Computed values

| compound | symmetry | case | expt. | theory | result |
|---|---|---|---|---|---|
| cubic Na7O2(PO4) | P213 | - | - | PBEsol | K0 50 GPa |
| monoclinic Mg32V7MoO40 | P2/m | - | - | r²SCAN+U | density 4.04 g/cm³ |
| orthorhombic Ag3Po2 | Immm | - | - | r2SCAN | total magnetic moment per atom 0.00 Bohr magnetons per atom |
| trigonal MgSb2Te2 | P-3m1 | - | - | r²SCAN+rVV10 | atomic volume 29.8 Å³ per atom |
| orthorhombic W2NiPt3 | Pmmm | neutral W monovacancy (VW) | - | r2SCAN | vacancy-induced Δμ_tot 0.00 Bohr magnetons |
| LaZn3As3 | Cm | metal: Al | - | r2SCAN | onset voltage of reduction relative to aluminum 0.20 V; Q_red (first step, Al uptake) 320 mAh/g |
| tetragonal silver hexafluorotantalate | P42/mcm | - | volume 14.98 Å³/atom (diffraction) | r2SCAN | atomic volume 14.7 Å³ per atom |
| tetragonal Fe12GeSi8Te3 | P4mm | - | - | r2SCAN | density 6.34 g/cm³; E_compound − E_competing phases 164 meV per atom; cohesive energy (E_coh) 4.39 eV/atom; density of states at the Fermi level 0.37 per eV per atom |
| cubic NaSr7O7F | P213 | (100) slab, another cut | - | PBEsol | surface energy per unit area 0.55 J/m² |
| Fe7Pt | Im-3m | (110) surface | - | RPBE | RPBE-calculated oxygen adsorption energy ΔE_O* -0.77 eV |
| rhombohedral GaTi4Se8I | R3m | - | - | r²SCAN+rVV10 | density 3.77 g/cm³; E_compound − E_competing phases 117 meV per atom; cohesive energy (E_coh) 4.35 eV/atom; density of states at the Fermi level 0.29 per eV per atom |
| Ga3AlN4 | Cmcm | carriers: holes | - | HSE06 with spin-orbit coupling where it matters, averaged at 300 K, over all directions | ⟨mh*⟩ (HSE06) 1.03 mₑ |
| orthorhombic Cu2WTe4 | Pban | - | - | HSE06 | calculated electronic band gap 1.03 eV |
| orthorhombic Be3WO4N4F4 | Pna21 | - | - | r2SCAN | total magnetic moment per atom 0.00 Bohr magnetons per atom |
| orthorhombic Y4V3SiO16 | C222 | - | - | r²SCAN+U | G 51 GPa; Young modulus 137 GPa |
| natisite-type Li2TiGeO5 | - | - | - | a fit to the RPA's screening (on r²SCAN's bands) | reciprocal screening length 1.38 Å⁻¹ |